{"formula": "RhCuAl4", "sg": "P4/mmm, tetragonal", "case": "at 6 GPa", "xc": "PBEsol", "computed VBM–CBM gap [eV]": 0.00}
{"formula": "CuInSn2O6", "sg": "Pmm2, orthorhombic", "case": "+2.4% uniaxial strain along [001], other dimensions held", "xc": "MACE-MPA-0 (machine-learned potential)", "E_strained − E_unstrained [meV atom⁻¹]": 2.390, "stress along the uniaxial loading direction (positive for tension) [GPa]": 2.081}
{"formula": "B2 TiNi", "sg": "Pm-3m, cubic", "xc": "EAM (force field)", "remark": "without LO-TO splitting", "highest Γ-point phonon frequency [cm^-1]": 267}
{"formula": "Sc2In", "sg": "P63/mmc", "case": "-2.4% biaxial strain in the (10-10) plane", "xc": "SCAN", "density of states N(E) averaged over approximately E_F ± 0.2 eV [states/eV per atom]": 1.261}
{"formula": "AgLiS", "sg": "Cmcm, orthorhombic", "case": "+2% biaxial strain in the (010) plane", "xc": "LDA", "d_max from Li to its first coordination shell [angstrom]": 2.420, "strain perpendicular to the (010) plane [%]": -1.495}
{"formula": "AuCu3O2", "sg": "R-3m, rhombohedral", "xc": "r2SCAN+D4", "remark": "doubtful: it includes the strain energy of another functional's geometry", "E_form [eV per atom]": -0.38}
{"formula": "rhombohedral Bi2Se3", "sg": "R-3m, rhombohedral", "xc": "PBE+D3", "E_form [eV per atom]": -0.40, "experiment": "formation enthalpy = -139.95 kJ/mol"}
{"formula": "CuPt-ordered GaAlAs2", "sg": "R3m", "case": "-1.5% uniaxial strain along [0001]", "xc": "PBE", "CBM effective mass [m_0]": 0.05}
{"formula": "BaLa2Cu2O6", "sg": "I4/mmm, tetragonal", "xc": "PBEsol", "calculated density [g cm⁻³]": 7.005, "mean nearest-neighbour distance [angstrom]": 2.128, "cell parameter a [angstrom]": 3.849, "length of lattice vector c [angstrom]": 20.42, "average distance from the Ba site to its 8 nearest neighbors [angstrom]": 2.751}
{"formula": "SnGeSSe3", "case": "ultrathin sheet", "xc": "PW91", "remark": "doubtful", "E_vac − E_VBM [eV]": 6.07}
{"formula": "ordered Hf0.75Zr0.25S2", "sg": "C2/m, monoclinic", "case": "+1.6% uniaxial strain along [001]", "xc": "PBE+D3(BJ)", "mean atomic volume [Å³ per atom]": 21.9}
{"formula": "Li2MnMo3O8", "sg": "P63mc, hexagonal", "xc": "r2SCAN", "magnetic moment [μ_B/atom]": 0.36}
{"formula": "FeNiSi4", "sg": "R-3m, rhombohedral", "xc": "MACE-MPA-0 (machine-learned potential)", "E_form [eV per atom]": -0.35}
{"formula": "Sr3Mg3N4", "sg": "P2/m, monoclinic", "case": "on the lattice of Ca3Mg3N4", "xc": "PBEsol", "remark": "doubtful", "density of states N(E) averaged over approximately E_F ± 0.2 eV [states/eV per atom]": 0.021}
{"formula": "Mo3Fe3Al2C2", "sg": "P-4m2, tetragonal", "case": "at 2 GPa", "xc": "PBE", "cell parameter a [angstrom]": 3.989, "length of lattice vector c [angstrom]": 7.891, "calculated density [g cm⁻³]": 7.054, "mean nearest-neighbour distance [angstrom]": 2.121, "shortest Mo nearest-neighbour distance [angstrom]": 1.995, "d_max from Mo to its first coordination shell [angstrom]": 2.065}
{"formula": "Ba2ZrTiO6", "sg": "P4/mmm, tetragonal", "xc": "PBEsol", "computed VBM–CBM gap [eV]": 2.18, "experiment": "Ba2ZrTiO6 (alloy, Pm-3m): band gap = 3.3 eV (diffuse reflectance)"}
{"formula": "HfZr2S6", "case": "sheet, +1.5% uniaxial strain in its plane, at right angles to a shortest lattice vector", "xc": "HSE06@PBE", "conduction band minimum below the vacuum level [eV]": 4.79}
{"formula": "CdMn5S6", "sg": "C2/m, monoclinic", "xc": "PBE", "remark": "not the ground state", "mean atomic volume [Å³ per atom]": 17.6}
{"formula": "CsCuVN2", "sg": "P-4m2, tetragonal", "xc": "HSE06", "remark": "doubtful", "magnetic moment [μ_B/atom]": 0.20}
{"formula": "Tl3AsSe3", "sg": "R3m, rhombohedral", "xc": "HSE06", "computed minimum direct band gap [eV]": 1.303, "experiment": "band gap = 1.3 eV"}
{"formula": "delafossite CuInO2", "sg": "R-3m", "case": "+2% biaxial strain in the (0001) plane", "xc": "PBE", "remark": "doubtful", "strain perpendicular to the (0001) plane [%]": -1.207}
{"formula": "HfNbS4", "case": "ultrathin sheet", "xc": "PBEsol", "cell parameter a [angstrom]": 3.436, "unit cell dimension b [angstrom]": 5.989, "mean nearest-neighbour distance [angstrom]": 2.478, "thickness between the outermost atoms [angstrom]": 3.014, "shortest S nearest-neighbour distance [angstrom]": 2.467, "d_max from S to its first coordination shell [angstrom]": 2.517}
{"formula": "Sr2SnS4", "sg": "Ama2, orthorhombic", "case": "-2% uniaxial strain along [100]", "xc": "GLLB-SC", "CBM effective mass [m_0]": 0.61}
{"formula": "HfSiO4", "sg": "F-43m, cubic", "case": "on the lattice of TiSiO4", "xc": "PBEsol", "computed VBM–CBM gap [eV]": 5.06, "experiment": "unstrained HfSiO4 (amorphous): band gap = 6.0 eV"}